Calculated properties

When Hf6ZrN7 (space group C2/m) is calculated with r²SCAN, the ΔE_f is -1.9 eV per atom. We ran SevenNet-l3i5 (machine-learned potential) on a free-standing 2D crystal of Ge2SSe (space group P2_1/m) (1-layer) (remark: doubtful: it includes the strain energy of another functional's geometry) and found that its ΔE_f is -0.2 eV per atom. We ran r²SCAN on Bi2TaNb3Ge4Sb2 (space group I4mm) (remark: doubtful: it includes the strain energy of another functional's geometry) and found that its ΔE_f is -0.2 eV per atom. When Mg3CdF8 (space group Cmmm) is calculated with PBEsol, the ΔE_f is -3.2 eV per atom. We ran PBE on RuIrSi4 (space group R-3m) and found that its ΔE_f is -0.4 eV per atom. When alpha-WB is calculated with r²SCAN, the ΔE_f is -0.4 eV per atom. Experiment gives it a formation enthalpy of -66.1 kJ/mol (tetragonal, 298 K). We ran PET-OMat-S (machine-learned potential) on NaLiS2 (space group C2/m) and found that its ΔE_f is -0.9 eV per atom. When GaAlSb2 (space group Cm) is calculated with PBEsol, the ΔE_f is -0.1 eV per atom. When TiSn4S10 (space group C2/m) is calculated with LDA (remark: doubtful: it includes the strain energy of another functional's geometry), the ΔE_f is -0.7 eV per atom. When a sheet of Hf2SSe2Te (space group Pm) (1 layer) is calculated with LDA (remark: doubtful: it includes the strain energy of another functional's geometry), the ΔE_f is -1.3 eV per atom. We ran PBE+D3(BJ) on a sheet of 2H-WSSe (space group P63mc) (1 layer) and found that its ΔE_f is -0.6 eV per atom. We ran PBE on HfZr2SnO8 (space group P-1) and found that its ΔE_f is -2.9 eV per atom. We ran PBE on a free-standing 2D crystal of SnPtS2Se2 (space group Pm) (1-layer) (remark: doubtful: it includes the strain energy of another functional's geometry) and found that its ΔE_f is -0.4 eV per atom. We ran MACE-MPA-0+D3(BJ) (machine-learned potential) on a free-standing 2D crystal of Y2Bi2Se3Te3 (space group Cm) (1-layer) and found that its ΔE_f is -1.0 eV per atom. We ran PBEsol on Al4P2AsSb (space group Pmm2) and found that its ΔE_f is -0.4 eV per atom. We ran TPSS on La2LiAg3 (space group R-3m) (remark: doubtful: it includes the strain energy of another functional's geometry) and found that its ΔE_f is -0.1 eV per atom. When Nb3AsP2 (space group Cm) is calculated with WC (remark: doubtful: it includes the strain energy of another functional's geometry), the ΔE_f is -1.0 eV per atom. When vacancy-ordered double perovskite Cs2PtBr6 (space group Fm-3m) is calculated with PET-OMat-S (machine-learned potential), the ΔE_f is -1.2 eV per atom. When In6P4SbAs (space group C222) is calculated with AM05 (remark: doubtful: it includes the strain energy of another functional's geometry), the ΔE_f is -0.2 eV per atom. When TaNbO5 (space group Pmn2_1) is calculated with RPBE, the ΔE_f is -2.7 eV per atom. We ran LDA on beta-Si3N4 (space group P63/m) (remark: doubtful: it includes the strain energy of another functional's geometry) and found that its ΔE_f is -1.5 eV per atom. Experimentally, it has a formation enthalpy of -828 kJ/mol, or -1.226 eV/atom (powder, 298.15 K, fluorine combustion calorimetry). When CoCu (space group P-6m2) is calculated with PBE, the ΔE_f is 0.1 eV per atom. We ran RPBE on Lu6TaNbO14 (space group C2/m) (remark: doubtful: it includes the strain energy of another functional's geometry) and found that its ΔE_f is -3.2 eV per atom. We ran r²SCAN on Ge4SnSiN8 (space group R3m) (remark: doubtful: it includes the strain energy of another functional's geometry) and found that its ΔE_f is -0.1 eV per atom. When W2MoSi6 (space group C222) is calculated with PBE (remark: doubtful: it includes the strain energy of another functional's geometry), the ΔE_f is -0.3 eV per atom. We ran MACE-MPA-0 (machine-learned potential) on a sheet of Ge2RhVTe6 (space group R3) (1 layer) (remark: doubtful: it includes the strain energy of another functional's geometry) and found that its ΔE_f is -0.2 eV per atom. We ran r²SCAN on WGeSi (space group Cmcm) (remark: doubtful: it includes the strain energy of another functional's geometry) and found that its ΔE_f is -0.1 eV per atom. When a free-standing 2D crystal of HfZrSn2Se8 is calculated with PBEsol, the ΔE_f is -0.8 eV per atom. When MnFeNi2 (space group I-4m2) is calculated with PBEsol (remark: not the ground state), the ΔE_f is 0.0 eV per atom. When Bi2Sb2SeSTe4 (space group Cm) is calculated with r²SCAN, the ΔE_f is -0.2 eV per atom. We ran PET-OMat-S (machine-learned potential) on Ga2Al3As4Sb (space group R3m) and found that its ΔE_f is -0.3 eV per atom. We ran MACE-MPA-0 (machine-learned potential) on Zn4SSeTe2 (space group Pmm2) and found that its ΔE_f is -0.6 eV per atom.